Simulation summary

crystal; symmetry; system; lab value; theory; remark; result
WMoSe4; Pmma; +1% biaxial strain in the (001) plane; Mo0.5W0.5Se2 (monolayer, P63/mmc): optical gap 1.57 eV (monolayer, 300 K, photoluminescence); HSE06@PBE; -; calculated band gap 1.26 eV
NiAs; P63/mmc; started as wurtzite; -; DFT-PBEsol; -; structural energy difference relative to the Cmc21 form 314.9 meV atom⁻¹
ordered GaP0.5As0.5; P3m1, no. 156; -1% biaxial strain parallel to (10-10); -; GFN1-xTB (tight binding); -; volume 22.9 A^3/atom
dhcp Au; -; -; -; AM05; doubtful; mean Fermi speed 12.99 10⁵ m/s
In3V3N8; Pm, no. 6; -; -; MACE-MPA-0 (machine-learned potential); -; E_form -0.26 eV atom⁻¹
LaAl2Ge2; P-3m1, no. 164; -1.5% biaxial strain parallel to (0001); -; PET-MAD-S 1.6 (machine-learned potential); -; "strain-induced change in total energy 3.607 meV atom⁻¹; average of the two in-plane principal stresses (tension taken as positive) -1.793 GPa"
Ge3Sc2Se3Te3; C2/m, no. 12; -; -; DFT-PBE; -; volume 26.3 A^3/atom
wurtzite Si0.5Ge0.5; P63mc, no. 186; -0.8% biaxial strain parallel to (0001); -; DFT-PBE; -; "strain-induced change in total energy 1.672 meV atom⁻¹; average of the two in-plane principal stresses (tension taken as positive) -1.532 GPa"
WC-type NbN; P-6m2; -; -; DFT-PBE; without LO-TO splitting; top zone-centre optical mode 521 cm⁻¹
B4N3P; Imm2; -; -; GFN1-xTB (tight binding); -; lowest ω_opt(Γ) (< 0 if imaginary) -309.1 cm⁻¹
TiMn2; P63/mmc, no. 194; -2.4% biaxial strain parallel to (0001); unstrained TiMn2 (MgZn2 type, P63/mmc): a = 4.831, c = 7.939 Å (X-ray diffraction); DFT-PBE; -; "lattice parameter a 4.623 Å; lattice parameter c 8.011 Å; density ρ 7.067 g/cc; mean distance to the closest neighbouring atom 2.433 Å; shortest Mn–neighbor distance in the first coordination shell 2.243 Å; maximum first-shell bond length around manganese 2.429 Å"
3C-SiC; -; -; smallest direct gap 6.0 eV (cubic, 300 K); PBE+D3(BJ); -; calculated Eg^dir 4.545 eV
ordered Ta0.5Nb0.5N; Imm2, no. 44; uniaxial [001] strain of +3%; -; SCAN; doubtful; density of states within about 0.2 eV of the Fermi energy 0.046 states/eV per atom
Na4OsN2S; P4/mmm, no. 123; -; -; DFT-r2SCAN; -; volume 16.2 A^3/atom
Ba2ZrSnO6; Fm-3m, no. 225; at a pressure of 8 GPa; -; rigid-ion Morse (force field); -; enthalpy relative to the P4/mmm phase -1.92 meV atom⁻¹
zinc-blende CdS; -; uniaxial [001] strain of +1%; unstrained CdS (cubic, F-43m): band gap 2.5 eV (direct); DFT-PBE; -; calculated Eg^dir 1.122 eV
wurtzite InN; P63mc, no. 186; -1.5% biaxial strain parallel to (11-20); -; DFT-PBEsol; -; lowest ω_opt(Γ) (< 0 if imaginary) 81.71 cm⁻¹
In3Ga3S2Se4; Cm, no. 8; uniaxial [100] strain of -2%; -; SevenNet-0+D3(BJ) (machine-learned potential); -; "strain-induced change in total energy 1.219 meV atom⁻¹; uniaxial stress (+ tensile, − compressive) -0.774 GPa"
Ca3Fe2O6; I4/mmm, no. 139; -; -; PBE+U; -; volume 12.8 A^3/atom
W2MoSi6; C222, no. 21; -; -; PET-OMAD-S (machine-learned potential); without LO-TO splitting; top zone-centre optical mode 410 cm⁻¹
Cd2Mn3O8; C2/m, no. 12; -1.5% biaxial strain parallel to (010); unstrained Cd2Mn3O8 (C2/m): volume 11.22 Å³/atom (diffraction); PET-OMat-S (machine-learned potential); -; volume 11.6 A^3/atom
TiO2(B); C2/m; +1.6% biaxial strain in the (001) plane, other dimensions held; -; GFN1-xTB (tight binding); -; "strain-induced change in total energy 5.540 meV atom⁻¹; average of the two in-plane principal stresses (tension taken as positive) 5.003 GPa"
FeCoNi; I4mm, no. 107; -; FeCoNi (alloy, Fm-3m): bulk modulus 177 GPa (from single-crystal sound velocities); EAM (force field); -; bulk modulus B0 153 GPa
WHfSTe3; P3m1; on the lattice of WMoSTe3; -; optB88-vdW; -; density of states within about 0.2 eV of the Fermi energy 0.415 states/eV per atom